Calculated properties

compound, symmetry, system, measured, theory, remark, magnetic moment per atom [μ_B/atom]
RbCeOSe, Pmm2, +3.6% biaxial strain in the (001) plane, -, PBE+D3(BJ), -, 0.25
ordered MnPS1.5Se1.5, No. 8, "-1.5% biaxial strain in (001), no Poisson relaxation", -, rev-vdW-DF2, -, 0.00
AgCo, No. 221, -, -, DFT-PBEsol, -, 0.86
V2TiTaO8, No. 8, -3% (001) biaxial strain, -, PBEsol0, -, 0.25
ordered Co3Sn0.5Ge0.5C, No. 123, -, -, DFT-PBEsol, -, 0.17
FeNi, No. 129, "+2% biaxial strain in (110), no Poisson relaxation", "unstrained Fe0.5Ni0.5 (alloy, Fm-3m): saturation moment per atom 1.56 μB (single crystal, 300 K, disordered, volume magnetization)", vdW-DF, -, 1.61
Mn2Sb, P4/nmm, -, "net moment 0.58 μB/atom (roughly, on a bulk sample)", DFT-PBEsol, not the ground state, 1.65
cubic FeBaO3, No. 221, -, "saturation moment per atom 0.7 μB (cubic perovskite, powder, in a saturating field, magnetisation)", MS2, "doubtful: the k-mesh, or the interpolation on it, may be too coarse", 0.70
AlNi2Ru, No. 225, fixed MnNi2Al cell, -, DFT (LDA), -, 0.22
CrV2Mg2O8, No. 64, -, -, DFT (r2SCAN), -, 0.31
WVS2Se2, No. 187, fixed TaWS2Se2 cell, -, optB88-vdW, -, 0.12
dicesium chromium tetrachloride (Cs2CrCl4), No. 139, -1% (001) biaxial strain, -, DFT-PBE, -, 0.57
RbNa2NiF5, P4/mbm, -, -, DFT (r2SCAN), -, 0.22
FeVO4, Cmcm, +2.25% shear strain between [001] and [010], -, DFT-PBE, not the ground state, 0.83
SrRuO3, I4/mcm, +1.2% uniaxial strain along [100], "unstrained SrRuO3 (perovskite): saturation moment per atom 0.32 μB (approximate, ground state)", DFT-PBEsol, -, 0.32
orthorhombic yttrium orthochromite, -, -1% (100) biaxial strain, -, revTPSS, not the ground state, 0.60
perovskite strontium cobaltate, -, +1% (001) biaxial strain, "unstrained SrCoO3 (cubic perovskite, Pm-3m): saturation moment per atom 0.5 μB", revPBE, -, 0.50
MnTiBa2O6, No. 123, -, -, AM05, not the ground state, 0.30
chromium silicon tritelluride (CrSiTe3), -, 2D sheet, -, MS2, -, 0.60
NbMn3KO9, No. 31, -, -, PBE+U, -, 0.64
Co3MgO4, No. 156, -, -, BLYP, not the ground state, 1.12
FeCl3, Pm-3m, -, -, SCAN, -, 0.00
MnVSr3O8, No. 160, +1% (0001) biaxial strain, -, LDA+U, -, 0.15
YV2CoH6, Amm2, -, -, DFT-PBEsol, -, 0.08
CrCoAgO4, No. 74, -, -, PBE+U, -, 0.29
Sr2VSbO6, P4/mmm, -, -, LAK, -, 0.20
FeMnSc2Si2, No. 115, -, -, DFT-PBEsol, -, 0.49
Co3Li4OF8, No. 8, "+2% biaxial strain in (100), no Poisson relaxation", -, DFT (r2SCAN), -, 0.56
Mn3NiLi2O8, No. 166, -, "LiNi0.5Mn1.5O4 (cation-ordered cubic spinel, P4332): saturation moment per atom 0.4571 μB (powder, 2 K, VSM magnetization isotherm)", PBE+U, not the ground state, 0.79
rutile manganous fluoride, -, fixed FeF2 cell, -, DFT-PBE, -, 0.00
Co2InAsO6, R3, -, -, PBE+U, -, 0.00
Ni2LiF6, No. 102, -, -, DFT (r2SCAN), -, 0.56